{"formula": "Hf4ZnInN2 (hafnium zinc indium nitride)", "sg": "No. 187", "xc": "DFT (r2SCAN)", "formation enthalpy [eV per atom]": -1.09}
{"formula": "CsAgVBr6 (cesium silver vanadium bromide)", "sg": "No. 5", "xc": "r2SCAN+U+rVV10 shifted to the HSE06 gap", "refractive index at 589 nm in a direction 32° from the a axis": 1.67, "refractive index (589 nm, 36° from c)": 2.15, "refractive index for 589 nm light polarised parallel to the b-axis": 3.40}
{"formula": "YbMg2Sb2", "sg": "P-3m1", "xc": "r2SCAN+rVV10", "shortest Mg–Sb distance [angstrom]": 2.83, "shortest Yb–Sb distance [angstrom]": 3.21}
{"formula": "Sn3BrF5", "sg": "P21/c", "xc": "DFT (r2SCAN)", "mean atomic volume [A^3/atom]": 19.6, "experiment": "volume = 19.28 Å³/atom (diffraction)"}
{"formula": "Ca5MgZn6 intermetallic", "sg": "No. 71", "xc": "DFT (r2SCAN)", "shortest Mg–Zn distance [angstrom]": 2.91, "shortest Ca–Zn distance [angstrom]": 3.03}
{"formula": "RaPtH6 (radium platinum hydride)", "sg": "No. 166", "xc": "r2SCAN with spin–orbit coupling", "ΔSO [eV]": 0.86, "spin-splitting energy ΔE (VB) [meV]": 0.00, "α (VB spin splitting) [eV Å]": 0.00, "conduction-band spin splitting [meV]": 0.00, "spin-splitting coefficient αCB [eV Å]": 0.00}
{"formula": "Hf3NiSi3 (hafnium nickel silicide)", "sg": "No. 12", "xc": "DFT (r2SCAN)", "calculated VBM–CBM gap [eV]": 0.00}
{"formula": "RbPdP (rubidium palladium phosphide)", "sg": "No. 12", "xc": "r2SCAN+rVV10", "shortest Pd–P distance [angstrom]": 2.30, "shortest Rb–Pd distance [angstrom]": 3.44}
{"formula": "Ca2ZnAl6", "sg": "C2/m", "xc": "DFT (r2SCAN)", "reflectance (λ = 450 nm) [%]": 69, "reflectance (λ = 550 nm) [%]": 68, "reflectance (λ = 633 nm) [%]": 69, "reflectance (λ = 650 nm) [%]": 68}
{"formula": "Na2BeSiSe4", "sg": "No. 82", "xc": "DFT (r2SCAN)", "mean atomic volume [A^3/atom]": 23.5}
{"formula": "Mg7NiSi4O16", "sg": "No. 2", "xc": "r2SCAN+U shifted to the HSE06 gap", "lowest photon energy with direct absorption coefficient α_dir ≥ 1 μm⁻¹ [eV]": 6.25, "calculated absorption onset energy minus bandgap [eV]": 0.64, "lowest photon energy with direct absorption coefficient α_dir ≥ 10 μm⁻¹ [eV]": 6.56, "direct absorption coefficient at 589 nm [per μm]": 0.00, "limiting efficiency of a 0.5-micrometre-thick solar cell based on the direct absorption spectrum [%]": 0.0}
{"formula": "KPaTe2Cl", "sg": "No. 11", "xc": "r2SCAN+rVV10", "shortest Pa–Cl distance [angstrom]": 2.63, "shortest Pa–Te distance [angstrom]": 3.03, "shortest K–Cl distance [angstrom]": 3.10}